Computed values

With DFT-PBEsol, we obtain for Y5P (R-3m, rhombohedral) a mean atomic volume of 29.3 Å^3/atom.
In experiments on unstrained IrTi (P4/mmm), the volume is 15.21 Å³/atom (diffraction). Calculations on tetragonal IrTi (-1.6% uniaxial strain along [110]) with DFT (r2SCAN) yield a mean atomic volume of 14.8 Å^3/atom.